When a neutral V_{Hf} center in HfZrGe₂As₂ (P4mm, #99) (24-atom cell) is calculated with DFT-LDA, the average DOS within approximately ±0.4 eV of the Fermi level is 0.483 states/eV per atom. When a Se_{As} center (site 1 of 4) in Ga₃AlAs₄ (Cm, #8) (6.25% Se) is calculated with r2SCAN meta-GGA, the unit-cell parameter a is 14.89 Å, the b-axis lattice constant is 4.017 Å, the c-axis lattice parameter is 6.968 Å, the average distance from the dopant site to its 4 nearest neighbors is 2.563 Å and the per-atom volume change ΔV/V0 is 0.943 %. When NaRaIrH₆(110) surface (F4̄3m, #216) (11.2 Å film) is calculated with r2SCAN+rVV10+SOC, the conduction band minimum below the vacuum level is 1.21 eV. We ran PET-OMat-S (machine-learned potential) on Zn substituting for Co in V3Co (Pm-3n) (1 in 8) and found that its substitution energy is 0.84 eV. When an Au_{Mg} center (site 3 of 3) in Mg₉In₄ (I4/m, #87) (1 in 27) is calculated with DFT (PBEsol), the average DOS within approximately ±0.4 eV of the Fermi level is 0.384 states/eV per atom. We ran r2SCAN+rVV10 on Yb₃Co(100) surface (Pnma, #62) (3.6 Å film) (remark: doubtful: it includes the strain energy of another functional's geometry) and found that its surface energy σ is 0.90 J/m^2. We ran AM05 on Hf2Si (I4/mcm) and found that its average DOS within approximately ±0.4 eV of the Fermi level is 0.482 states/eV per atom. When a neutral Cuᵢ center in Y₃Sc₅N₈ (C2/m, #12) (32-atom cell, from the pure elements) is calculated with DFT (PBEsol), the formation enthalpy is 4.30 eV. We ran HSE06 hybrid DFT on ScTi₇Mo₂Al₆ (C2, #5) and found that its E_mix (ref. Sc₄MoAl₃ and Ti₄MoAl₃, both I4/mmm) is -1.385 meV/atom. We ran DFT (PBEsol) on a neutral V_{Al} center in In₃AlN₄ (Pmm2, #25) (32-atom cell, from the pure elements) and found that its formation enthalpy is 9.08 eV. When PrIr₂Ge₂(100) surface (P4/nmm, #129) (4.2 Å film) is calculated with PBEsol+SOC, the net magnetization is 0.36 μ_B/atom. When an In_{Sb} center (site 2 of 3) in hexagonal Sb₂Te (1 in 24) is calculated with N12, the average DOS within approximately ±0.4 eV of the Fermi level is 0.197 states/eV per atom. When Cu₂In₂Sb(100) surface (C2/m, #12) (4.3 Å film) is calculated with r2SCAN meta-GGA, the E_vac − EF is 4.64 eV. We ran AM05 on Ag₄Zn(001) surface (C2/m, #12) (9.0 Å film) and found that its E_vac − EF is 3.86 eV. When a Zn_{Si} center (site 2 of 3) in β′-Mg₉Si₅ (1 in 10) is calculated with BEEF-vdW, the average DOS within approximately ±0.4 eV of the Fermi level is 0.231 states/eV per atom. When a F_{B} center in AlB2-type MoB₂ (1 in 16) is calculated with BEEF-vdW, the substitution energy is 1.78 eV. In experiments on bulk MgZn3Te4 (alloy, F-43m), the band gap is 2.4 eV (UV-vis-NIR transmittance). When MgZn₃Te₄(112̄0) surface (P3m1, #156) (4.3 Å film) is calculated with HSE06 hybrid DFT, the theoretical energy gap is 3.60 eV. When a neutral V_{Al} center (12-fold site) in PtAl₃ (Cmcm, #63) (32-atom cell, Al-rich) is calculated with DFT (PBEsol), the formation enthalpy is 1.60 eV. We ran HSEsol on LaNiGa(112̄0) surface (P6₃/mmc, #194) (4.3 Å film) (remark: doubtful: it includes the strain energy of another functional's geometry) and found that its surface energy σ is 1.21 J/m^2. When InGa₂Al₃Sb₂P₄ (P1, #1) is calculated with r2SCAN meta-GGA, the volumetric mass density is 4.080 g cm⁻³, the average distance from each atom to its closest neighbor is 2.427 Å, the unit-cell parameter a is 7.012 Å, the b-axis lattice constant is 7.031 Å, the c-axis lattice parameter is 7.804 Å and the mean nearest-neighbour (NN) distance of antimony for a coordination number of 4 is 2.645 Å. We ran r2SCAN meta-GGA on a neutral V_{C} center in CrFe₂GaC (P4/mmm, #123) (30-atom cell) and found that its average outward relaxation of the first-neighbor shell around the defect is -0.084 Å and its largest atomic shift in the host crystal is 0.132 Å. When TaRh₂ (P6₃/mmc, #194) is calculated with r2SCAN+SOC, the average DOS within approximately ±0.4 eV of the Fermi level is 0.720 states/eV per atom. We ran r2SCAN meta-GGA on a neutral Ta-on-Ti antisite in TiTaNb2C3 (R3m) (28-atom cell) and found that its average DOS within approximately ±0.4 eV of the Fermi level is 0.424 states/eV per atom. We ran DFT (PBEsol) on RbKAgAs (P2₁/m, #11) and found that its CBM effective mass is 0.29 mₑ.